First-principles data

When sulvanite Cu3VS4 (P-43m) (on the r2SCAN structure) is calculated with HSE06 with spin-orbit coupling, the calculated band gap is 2.01 eV. When it is measured, the band gap is 1.3 eV (infrared absorption edge).
We ran DD-r²SCANH with spin-orbit coupling on VAlTe2O8 (P21/c, No. 14) (on the r2SCAN+rVV10 structure) and found that its calculated band gap is 4.70 eV. Measurements on VAlTe2O8 (P21/c) find a band gap of 2.9 eV (UV-vis diffuse reflectance).
When perovskite MnEuO3 is calculated with optB86b-vdW, the calculated band gap is 0.00 eV.
When Mn2SiO4 olivine is calculated with HSEsol, the calculated band gap is 3.68 eV.
We ran r²SCANh on Nd2Te3 (Pnma, No. 62) (remark: 4f levels left out) and found that its calculated band gap is 0.60 eV. As measured, Nd2Te3 (phase not stated) has a band gap of 0.8 eV.
We ran rev-vdW-DF2 on Tl3CuNb2Se12 (P21/c) and found that its calculated band gap is 0.90 eV.
When Li2SO4·H2O (P21, No. 4) (on the r2SCAN structure) is calculated with PBE0, the calculated band gap is 8.47 eV.
When BiAgCs2Br6 double perovskite (on the r2SCAN+rVV10 structure) is calculated with PBEsol-1/2, the calculated band gap is 2.57 eV. When it is measured, the band gap is 2.3 eV (indirect).
When diopside (MgCaSi2O6) (C2/c, No. 15) is calculated with r²SCAN0, the calculated band gap is 8.34 eV.
When hausmannite (Mn3O4) is calculated with HSE06+D3 (remark: D3 may have made this false), the calculated band gap is 2.88 eV.
When gamma-Sn3N4 (on the r2SCAN structure) is calculated with evGW0, the calculated band gap is 1.66 eV. Measurements on it find a band gap of 1.55 eV (γ, spinel).
We ran LAK on tetragonal TiBaO3 (P4mm, No. 99) (on the r2SCAN structure) and found that its calculated band gap is 2.36 eV. Experiment gives it a band gap of 3.4 eV (bulk).
When LuMnO3 (P63cm) is calculated with B3LYP, the calculated band gap is 2.92 eV. In experiments on LuMnO3 (P63cm), the band gap is 1.1 eV (single crystal, onset of optical conductivity).
We ran G0W0@r²SCAN on Aurivillius-phase Nb2Bi2SrO9 (Cmc21, No. 36) (on the r2SCAN structure) and found that its calculated band gap is 3.97 eV. In the lab, it shows a band gap of 3.43 eV (orthorhombic).
When Sn2ZnK2Se6 (P4/ncc, No. 130) is calculated with HSE06, corrected for spin-orbit coupling, the calculated band gap is 2.53 eV. As measured, Sn2ZnK2Se6 (tetragonal) has a band gap of 1.71 eV.
When tetragonal PtS (on the r2SCAN structure) is calculated with G0W0@r²SCAN, the calculated band gap is 1.41 eV. In the lab, PtS (P42/mmc) shows an optical gap of 0.8 eV (300 K, direct).
When ZnMn2As2 (P-3m1, No. 164) (on the r2SCAN structure) is calculated with TASK, the calculated band gap is 0.94 eV.
We ran r²SCANh on Ba4Ga4SnSe12 (P-421c) (on the r2SCAN+rVV10 structure) and found that its calculated band gap is 2.50 eV. When Ba4Ga4SnSe12 (P-421c) is measured, the band gap is 2.16 eV (tetragonal).
When LiOH (P4/nmm, No. 129) is calculated with B3LYP, the calculated band gap is 5.98 eV.
When SrHI3O9 (P21/c, No. 14) (on the r2SCAN structure) is calculated with G0W0@PBE, the calculated band gap is 5.12 eV.
We ran PBEsol on olivine-type Cd2GeO4 (Pnma) and found that its calculated band gap is 1.10 eV. In the lab, it shows a band gap of 3.15 eV (powder, photoelectrolysis spectra).
When calcite-type GaBO3 is calculated with PBE0, the calculated band gap is 7.01 eV.
When mullite-type Mn2BiO5 is calculated with r²SCAN0, the calculated band gap is 3.88 eV. When it is measured, the band gap is 1.2 eV (approximate value).
When cubic NaClO3 is calculated with HSE06, the calculated band gap is 7.70 eV.
We ran HSE06 on InLiS2 (Pna21, No. 33) (on the r2SCAN structure) and found that its calculated band gap is 3.32 eV. In experiments on it, the band gap is 3.57 eV (298 K).
We ran r²SCAN+D3 on PdK2Se10 (Pbam, No. 55) and found that its calculated band gap is 1.03 eV.
When ZnTe (F-43m) (on the r2SCAN+rVV10 structure) is calculated with DD-RSH-CAM with spin-orbit coupling, the calculated band gap is 2.50 eV. Experimentally, it has a band gap of 2.26 eV (cubic, 300 K).
When MnPSe3 (R-3, No. 148) (on the r2SCAN+rVV10 structure) is calculated with G0W0@r²SCAN with spin-orbit coupling, the calculated band gap is 2.58 eV. Measurements on it find a band gap of 2.29 eV (295 K, optical transmission).
When NaCl-type CsF is calculated with r²SCAN+D4, the calculated band gap is 6.17 eV. Measurements on it find a band gap of 9.9 eV (rocksalt).
When AlInP2 (I-42d, No. 122) is calculated with revPBE+D3, the calculated band gap is 1.74 eV. Experimentally, In0.5Al0.5P (zincblende random alloy, F-43m) has a smallest direct gap of 2.6 eV (film, low-temperature optical absorption).
When HgCs2Cl4 (Pnma, No. 62) is calculated with MS2, the calculated band gap is 3.42 eV.
When CdI2-type FeI2 (on the r2SCAN+U+rVV10 structure) is calculated with G0W0@r²SCAN+U, the calculated band gap is 2.60 eV.